With DFT (r2SCAN), we obtain for cubic yttrium(III) oxide a bulk elastic modulus of 149 GPa. When Y2O3 (Ia-3) is measured, the bulk modulus is 143 GPa.
With DFT (r2SCAN), we obtain for Nb2VSnH (Ama2) a bulk elastic modulus of 155 GPa.
Calculations on TaMoB2 (Amm2) with DFT (r2SCAN) yield a bulk elastic modulus of 312 GPa.
Calculations on orthorhombic V3Si2O8 (Cmce, No. 64) with DFT (r2SCAN) yield a bulk elastic modulus of 188 GPa.
Calculations on orthorhombic CaBi2O5 (Pbca, No. 61) with DFT (r2SCAN) yield a bulk elastic modulus of 81 GPa.
With DFT (r2SCAN), we obtain for orthorhombic ScMnSi2 (Pbam, No. 55) a bulk elastic modulus of 106 GPa.
Calculations on W2Si (Fddd) with DFT (PBEsol) yield a bulk elastic modulus of 297 GPa.
With DFT (r2SCAN), we obtain for cubic CeYRh4 (F-43m, No. 216) a bulk elastic modulus of 167 GPa.
With DFT (r2SCAN), we obtain for tetragonal Nb2Cr2C3 (P4/mmm, No. 123) a bulk elastic modulus of 231 GPa.
With DFT (r2SCAN), we obtain for orthorhombic magnesium hydroxide fluoride (Pnma, No. 62) a bulk elastic modulus of 75 GPa.
Calculations on hexagonal SmMgTl (P-62m, No. 189) with r2SCAN+rVV10 yield a bulk elastic modulus of 60 GPa.
With DFT (PBEsol), we obtain for TiV7 (R-3m) a bulk elastic modulus of 183 GPa.
With DFT (r2SCAN), we obtain for beta-NiZn (Pm-3m, No. 221) a bulk elastic modulus of 170 GPa.
With DFT (r2SCAN), we obtain for B20 rhodium monosilicide (P213, No. 198) a bulk elastic modulus of 246 GPa.
Calculations on orthorhombic Sr2GaSbS5 (Pnma, No. 62) with r2SCAN+rVV10 yield a bulk elastic modulus of 39 GPa.
With r2SCAN+rVV10, we obtain for tetragonal Ag2InGaTe4 (I-4, No. 82) a bulk elastic modulus of 47 GPa.
With DFT (r2SCAN), we obtain for hexagonal Ta2V3Si (P63/mmc, No. 194) a bulk elastic modulus of 206 GPa.
Calculations on C54 TiSi2 (Fddd) with DFT (r2SCAN) yield a bulk elastic modulus of 149 GPa. In experiments on it, the bulk modulus is 148.9 GPa (single crystal, Hill average of Nakamura's measured elastic constants).
Calculations on hexagonal aluminium diboride (P6/mmm, No. 191) with DFT (r2SCAN) yield a bulk elastic modulus of 194 GPa. In the lab, it shows a bulk modulus of 170 GPa.
Calculations on Y2V2O7 (P-1) with r2SCAN+U yield a bulk elastic modulus of 114 GPa.
Calculations on BiIn3Te2 (I4/mmm) with r2SCAN+rVV10 yield a bulk elastic modulus of 49 GPa.
Calculations on TiFeAs (P-62m) with DFT (r2SCAN) yield a bulk elastic modulus of 154 GPa.
With DFT (r2SCAN), we obtain for triclinic Cs2Al2O(PO4)2 (P-1, No. 2) a bulk elastic modulus of 32 GPa.
Calculations on orthorhombic LaMg2Ni (Cmcm, No. 63) with r2SCAN+rVV10 yield a bulk elastic modulus of 55 GPa.
Calculations on orthorhombic Sc4SiS3 (Cmmm, No. 65) (spin-paired calculation) with DFT (r2SCAN) yield a bulk elastic modulus of 95 GPa.
With DFT (r2SCAN), we obtain for tetragonal CaIn2SnN4 (I-42m, No. 121) a bulk elastic modulus of 124 GPa.
With r2SCAN+rVV10, we obtain for Y2PbTe (I41/amd) a bulk elastic modulus of 60 GPa.
With r2SCAN+rVV10, we obtain for rhombohedral Ba9Y2Si6O24 (R-3, No. 148) a bulk elastic modulus of 85 GPa.
Calculations on Na5Ni9O16 (P2/m) with r2SCAN+U yield a bulk elastic modulus of 135 GPa.
With DFT (r2SCAN), we obtain for cubic FeCo7 (Im-3m, No. 229) a bulk elastic modulus of 208 GPa.
With r2SCAN+U, we obtain for PtCrO4 (Cmmm) a bulk elastic modulus of 240 GPa.
Calculations on MoPt (Pmma) with DFT (r2SCAN) yield a bulk elastic modulus of 296 GPa.